Simulation summary

r²SCAN+D3 predicts that rhombohedral Tl₃AsSe₃ in No. 160 has a bulk modulus K of 23 GPa. PBE0 gives cubic CoSb₃ in No. 204 an elastic stiffness c33 of 211 GPa, an elastic stiffness c44 of 61.5 GPa and an elastic stiffness c66 of 61.5 GPa. SCAN predicts that PrRu4P12 in Im-3 has an elastic stiffness c33 of 324 GPa, an elastic stiffness c44 of 115 GPa and an elastic stiffness c66 of 115 GPa. DFT-PBE gives Ca2MgSi2O7 in P-421m a static dielectric constant κ of 13. In the lab, Ca2MgSi2O7 (P-421m) shows a static permittivity of 11.83 (in the basal plane, two-terminal capacitance at 1 MHz). DFT-HSE06 gives monoclinic Ca₄GdO₁₀B₃ in No. 8 (remark: in its own antiferromagnetic order) a magnetic moment of 0.0 μB per atom. HSEsol gives layered perovskite Nb₂Sr₂O₇ in No. 36 a theoretical lowest direct bandgap of 4.27 eV. In the lab, it shows a band gap of 4.0 eV (layered perovskite). rev-vdW-DF2 predicts that covellite CuS in No. 194 has a formation energy of -0.2 eV per atom. Experiment gives it a formation enthalpy of -53 kJ/mol, or -0.275 eV/atom (hexagonal). vdW-DF3-opt2 gives cubic V₂MnO₄ in No. 227 a bulk modulus K of 174 GPa.